First-principles data

As measured, MnN (I4/mmm) has a bulk modulus of 173 GPa (powder, X-ray diffraction in a diamond anvil cell). At the DFT (r2SCAN) level, wurtzite manganese mononitride shows a bulk modulus of 146 GPa. According to DFT (PBEsol), Ca₄SrSe₃ (I4mm) has a density of 3.24 g/cm³, an energy above competing phases of 67 meV/atom and a states at Fermi level of 0.49 per eV per atom. At the DFT (r2SCAN) level, Al₂CoFeMnB₂ (P2/m) shows a theoretical band gap of 0.00 eV. At the HSEsol, of the electrons alone, at long wavelengths level, ordered Cd₀.₇₅Zn₀.₂₅Se (P4̄3m) shows a birefringence of 0.000 and a refractive index of 2.505. According to DFT (r2SCAN), CaSr₃B₈O₁₆ (Pba2) has an energy of formation of -2.91 eV per atom. According to DFT (r2SCAN), Al₄Ga₂Ru₉Fe₂Ta (C2/m) has a volume of 13.5 Å³ per atom. According to r2SCAN+U, VHfO₃ (R3c) has a volume of 11.7 Å³ per atom. At the DFT (r2SCAN) level, Sc₄As₄S₃ (P3̄m1) shows an energy of formation of -1.49 eV per atom. At the the Boltzmann equation for a metal (on r2SCAN's electron-phonon coupling, with PBEsol's spin-orbit correction) level, ordered Hf₀.₅Zr₀.₅B₂ (P6/mmm) (spin-orbit: if heavy) shows a phonon-limited resistivity at 300 K in r2SCAN, with any correction for spin-orbit coupling of 5.47 μΩ cm, a phonon-limited resistivity at 300 K along the best direction of 5.04 μΩ cm, a ratio of the highest to the lowest resistivity by direction of 1.31, a mean free path of electrons at 300 K in r2SCAN, with any correction for spin-orbit coupling of 44.8 nm, a Drude lifetime of the electrons at 300 K in r2SCAN, with any correction for spin-orbit coupling of 43.8 fs and a resistivity at 300 K of a square wire 8 nm wide in r2SCAN, with any correction for spin-orbit coupling of 27.8 μΩ cm. According to r2SCAN+U, Ni₈Mg₅O₁₃ (P3) has a largest atomic moment of 1.68 μB, a magnetisation of 0.00 T and a lead of parallel spins over the best other order of -66 meV per magnetic atom. According to MPB, on r2SCAN with the gap of HSE06, Ba2CaO3 (P-3m1) has a least pitch of two waveguides at 532 nm of 1038 nm. At the DFT (r2SCAN) level, WRb₂O₂F₄ (Ama2) shows a shear modulus of 14 GPa and a Young's modulus of 37 GPa. In experiments on GeSe (Pnma), the smallest direct gap is 1.15 eV (single crystal, room-temperature absorption). In experiments on GeSe (orthorhombic, Pnma), the band gap is 1.16 eV. According to hybrid DFT (HSE06), germanium(II) selenide (Pbam) has a theoretical least direct gap of 0.79 eV and a theoretical band gap with spin-orbit coupling of 0.69 eV. At the DFT (r2SCAN) level, AlCo₄Fe₅ (R3m) shows a density of 7.90 g/cm³, an energy above competing phases of 14 meV/atom, a cohesive energy of 4.82 eV/atom and a states at Fermi level of 0.47 per eV per atom. At the hybrid DFT (HSE06) level, Nb₄Ti₅Al₂Li₄O₂₅ (P1) shows a theoretical band gap of 3.86 eV. According to the Bethe-Salpeter equation (on r2SCAN's bands), Sn(NH3)ICl (P-1) has a binding energy of the lowest singlet exciton by the Bethe-Salpeter equation of 0.433 eV, a height of the lowest singlet exciton above the lowest triplet of 242.9 meV, a best-polarised oscillator strength of the first bright exciton of 25.8 per nm³, a total oscillator strength of the first bright exciton of 8.60 per nm³, a separation of the lowest singlet from the first that isn't dark of 61 meV and a height of the first bright exciton above the lowest singlet of 61 meV.